Benchmark for CrVO4-type TlPO4

### Volume
| source | value | notes |
|---|---|---|
| r²SCAN | 13.12 Å³/atom | calculated |
| PET-OMAD-S (machine-learned potential) | 13.25 Å³/atom | calculated |
| HSE | 13.24 Å³/atom | calculated |
| r²SCAN+rVV10 | 12.86 Å³/atom | calculated |
| GGA-PBEsol | 13.16 Å³/atom | calculated |
| GGA-PBE | 13.81 Å³/atom | calculated |
| SOGGA11 | 14.63 Å³/atom | calculated |
| lab | 12.73 Å³/atom | diffraction |